Comparing methods with experiment: C11

BaFCl (P4/nmm)
- calculated, DFT-LDA: 87.89 GPa
- calculated, SevenNet-l3i5 (machine-learned potential): 64.39 GPa
- experiment: 71.9 GPa (sound velocities)

ZrO2 (Fm-3m)
- calculated, vdW-DF-cx+U: 543.9 GPa
- calculated, DFT-LDA: 586.1 GPa
- calculated, GGA-PBE: 529.9 GPa
- experiment: 410 GPa (cubic, single crystal, Y2O3-stabilised, 4-20 wt% Y2O3)

D019 MgCd3 (P63/mmc)
- calculated, r²SCAN: 67.8 GPa
- experiment: 59.2 GPa

rock-salt HfC (Fm-3m)
- calculated, LAK: 527.5 GPa
- calculated, r²SCAN: 534 GPa
- calculated, HSE: 533 GPa
- calculated, GGA-PBE: 513.4 GPa
- calculated, BEEF-vdW: 517 GPa
- calculated, PET-OMat-S (machine-learned potential): 490.8 GPa
- calculated, GGA-PBEsol: 553.3 GPa
- calculated, SevenNet-0 (machine-learned potential): 540.9 GPa
- experiment: 500 GPa

YVO4 (I41/amd)
- calculated, PET-OMat-S+D3(BJ) (machine-learned potential): 235.3 GPa
- calculated, PET-OMAD-S (machine-learned potential): 238.7 GPa
- calculated, r²SCAN: 254.5 GPa
- calculated, MACE-MPA-0 (machine-learned potential): 220.7 GPa
- calculated, HSE: 245.2 GPa
- calculated, GGA-PBEsol: 248.1 GPa
- experiment: 244.5 GPa (zircon, 300 K, ultrasonic)

rock-salt YbP
- calculated, BLYP: 137 GPa
- calculated, GGA-PBEsol: 191 GPa
- calculated, BEEF-vdW: 153 GPa
- calculated, optB88-vdW: 174 GPa
- calculated, RPBE: 147 GPa
- calculated, DFT-LDA: 209 GPa
- calculated, GGA-PBE: 165 GPa
- calculated, optB86b-vdW: 183 GPa
- experiment: 270.3 GPa (NaCl structure, single crystal, Brillouin scattering)

Er (P63/mmc)
- calculated, GGA-PBE: 84.6 GPa
- calculated, r²SCAN+D3: 92.4 GPa
- calculated, rVV10: 87 GPa
- calculated, vdW-DF2: 81.1 GPa
- calculated, DFT-LDA: 82.1 GPa
- calculated, r²SCAN: 90.2 GPa
- calculated, revTPSS: 88.7 GPa
- calculated, GGA-PBEsol: 85.5 GPa
- experiment: 84.1 GPa (hexagonal, single crystal, 298 K)
- experiment: 86.3 GPa (hcp, single crystal, 298 K)
- experiment: 86.34 GPa (hexagonal, single crystal, 298 K)
- experiment: 83.67 GPa (hcp, 300 K)

cubic Y2O3 (Ia-3)
- calculated, PBE+D3: 213 GPa
- calculated, r²SCAN+D3(BJ): 225 GPa
- calculated, GGA-PBE: 208.9 GPa
- calculated, r²SCAN: 223 GPa
- calculated, DFT-LDA: 233 GPa
- calculated, PBE0: 226 GPa
- calculated, MACE-MPA-0 (machine-learned potential): 210 GPa
- calculated, HSE: 226 GPa
- experiment: 223.6 GPa (single crystal, 295 K, Brillouin spectroscopy)
- experiment: 233 GPa (cubic, single crystal, 298 K)

matlockite-type SrBrF (P4/nmm)
- calculated, r²SCAN: 84.6 GPa
- calculated, GGA-PBEsol: 83.84 GPa
- calculated, PET-OMAD-S (machine-learned potential): 82.95 GPa
- experiment: 88.7 GPa

tetragonal PbTiO3
- calculated, PET-MAD-S 1.6+D3(BJ) (machine-learned potential): 238.5 GPa
- calculated, PBE+U: 178.4 GPa
- calculated, DFT-LDA: 278 GPa
- calculated, MACE-MPA-0 (machine-learned potential): 164.3 GPa
- calculated, r²SCAN: 220 GPa
- calculated, rev-vdW-DF2: 244.2 GPa
- calculated, GGA-PBE: 174.8 GPa
- calculated, GGA-PBEsol: 249.8 GPa
- experiment: 237 GPa (tetragonal)
- experiment: 235 GPa (perovskite, 300 K, Brillouin scattering)

alpha-MnAs (P63/mmc)
- calculated, r²SCAN: 126 GPa
- experiment: 49.8 GPa (single crystal, inverted from compliances measured by Dörfler and Bärner)

C15 ZrCo2 (Fd-3m)
- calculated, r²SCAN: 246 GPa
- calculated, EAM (force field): 228.1 GPa
- calculated, MACE-MPA-0 (machine-learned potential): 215.4 GPa
- calculated, GGA-PBEsol: 310.3 GPa
- experiment: 233 GPa

rock-salt EuSe
- calculated, GGA-PBE: 113 GPa
- calculated, GGA-PBEsol: 139 GPa
- calculated, r²SCAN: 121 GPa
- calculated, HSE: 105 GPa
- calculated, rev-vdW-DF2: 132 GPa
- calculated, PBE0: 106 GPa
- calculated, DFT-LDA: 159 GPa
- calculated, BLYP: 92.6 GPa
- experiment: 116 GPa (cubic, 77 K)

fcc Ca (Fm-3m)
- calculated, GGA-PBE: 22.3 GPa
- calculated, GGA-PBEsol: 22.86 GPa
- calculated, rVV10: 23.2 GPa
- calculated, PBE0: 24.4 GPa
- calculated, r²SCAN: 22.51 GPa
- calculated, HSE: 22.6 GPa
- calculated, DFT-LDA: 23.79 GPa
- calculated, vdW-DF2: 21.8 GPa
- experiment: 27 GPa
- experiment: 28 GPa

Bi12GeO20 (I23)
- calculated, DFT-LDA: 141 GPa
- calculated, GGA-PBEsol: 124 GPa
- calculated, r²SCAN: 128 GPa
- calculated, HSE: 119 GPa
- calculated, revPBE: 86.3 GPa
- calculated, GGA-PBE: 103 GPa
- calculated, SCAN: 129 GPa
- calculated, PBE0: 121 GPa
- experiment: 125 GPa (cubic, single crystal, 298 K)
- experiment: 128 GPa (point group 23, single crystal)
- experiment: 126 GPa

V8C7 (P4332)
- calculated, r²SCAN: 539 GPa
- experiment: 527 GPa